polar Pca2₁ phase of HfO2 with 6.25 cat.% La and 6.25 cat.% Nb, zero external stress, random alloy modelled by one Hf28La2Nb2O64 SQS | HSE06 (remark: not checked against measurements) | unit-cell edge length a: 5.274 Å | cell parameter b: 5.071 Å | cell parameter c: 5.097 Å
rutile TiO2, (101) film clamped to the lattice of SnO2, space group Pc, the ideal rutile cell's axes | r2SCAN+rVV10 (remark: not checked against measurements) | unit-cell edge length a: 4.728 Å | unit-cell edge length b: 4.747 Å | unit-cell edge length c: 2.940 Å | V_cell/Z: 32.92 Å^3 | largest departure of a unit-cell angle from 90°: 3.7 °
ZB GaN containing 33.3% indium (cation basis), zero external stress, random alloy modelled by one Ga32In16N48 SQS | r2SCAN+rVV10 (remark: not checked against measurements) | unit-cell edge length a: 4.651 Å
perovskite-type SrTiO3 in which calcium replaces 4 of the strontium atoms in 8 formula units, one quasi-random cell, (001) film clamped to the lattice of SrRuO3, space group Pm, pseudocubic axes a ≤ b | r2SCAN+rVV10 (remark: not checked against measurements; for one orientation of the dopants) | unit-cell edge length a: 3.910 Å | unit-cell edge length b: 3.910 Å | unit-cell edge length c: 3.817 Å | V_cell/Z: 58.35 Å^3
ZB GaN containing 58.3% scandium (cation basis), zero external stress, random alloy modelled by one Sc28Ga20N48 SQS | r2SCAN | unit-cell edge length a: 4.718 Å
hexagonal Ga2Ni3Y (space group #191) | r2SCAN | lattice parameter along the a axis: 8.864 Å | cell parameter along the c axis: 3.880 Å; vs experiment: a = 8.7, c = 4.115 Å (diffraction)
polar orthorhombic (Pca21) Hf0.5Zr0.5O2 with Sc on 12.5% of the cation sites and compensating vacancies on 3.12% of the O sites, (111) film at +2% biaxial strain, one quasi-random Hf14Zr14Sc4O62 cell | r2SCAN (remark: not checked against measurements; the polar phase is strongly distorted) | unit-cell edge length a: 5.277 Å | cell parameter b: 5.096 Å | cell parameter c: 5.125 Å
polar Pca2₁ phase of Hf0.5Zr0.5O2 with 6.25 cat.% Y and 6.25 cat.% Ta, (001) thin film under -2% biaxial strain, one quasirandom Hf14Zr14Y2Ta2O64 supercell | PBEsol (remark: not checked against measurements) | unit-cell edge length a: 5.142 Å | cell parameter b: 4.943 Å | cell parameter c: 5.138 Å
polar orthorhombic (Pca21) HfO2 with Sn on 6.25% of the cation sites, (001) thin film under +2% biaxial strain, one quasirandom Hf30Sn2O64 supercell | LDA (remark: not checked against measurements) | unit-cell edge length a: 5.290 Å | cell parameter b: 5.077 Å | cell parameter c: 4.942 Å
β-tungsten diphosphide, lattice constants a < c < b | r2SCAN | lattice parameter along the a axis: 3.183 Å | cell parameter along the b axis: 11.173 Å | cell parameter along the c axis: 4.990 Å; vs experiment: a = 3.168, b = 11.165, c = 4.975 Å (295 K, X-ray diffraction, on the paper's own axes)
wurtzite-type ZnO with magnesium substituted on 33.3% of the cation sites, (0001) thin film under +1% biaxial strain, one quasirandom Zn32Mg16O48 supercell | LDA (remark: not checked against measurements) | unit-cell edge length a: 3.237 Å | cell parameter c: 5.058 Å
wurtzite-type Al0.75Sc0.25N with gallium substituted on 16.7% of the cation sites, (0001) thin film under -3% biaxial strain, one quasirandom Al28Sc12Ga8N48 supercell | r2SCAN (remark: not checked against measurements) | unit-cell edge length a: 3.134 Å | cell parameter c: 5.199 Å
polar Pca2₁ phase of Hf0.5Zr0.5O2 with 12.5 cat.% Sc and 12.5 cat.% Nb, zero external stress, random alloy modelled by one Hf12Zr12Sc4Nb4O64 SQS | r2SCAN (remark: not checked against measurements) | unit-cell edge length a: 5.253 Å | cell parameter b: 5.021 Å | cell parameter c: 5.058 Å
vacancy-compensated Al-doped Pca2₁ HfO2, Al on 12.5% of cation sites and vacancies on 3.12% of O sites, zero external stress, random alloy modelled by one Hf28Al4O62 SQS | LDA (remark: not checked against measurements; a more distorted form of the stress-free polar phase is lower) | unit-cell edge length a: 5.182 Å | cell parameter b: 4.937 Å | cell parameter c: 4.980 Å
wurtzite AlN co-doped with Sr (25% of cation sites) and Zr (25% of cation sites), zero external stress, random alloy modelled by one Al24Sr12Zr12N48 SQS | r2SCAN (remark: not checked against measurements) | unit-cell edge length a: 3.473 Å | cell parameter c: 5.276 Å
planar-constrained hexagonal h-AlN with 16.7% of the cations replaced by Nd, zero external stress, random alloy modelled by one Al40Nd8N48 SQS | PBEsol (remark: not checked against measurements) | unit-cell edge length a: 3.440 Å | cell parameter c: 4.434 Å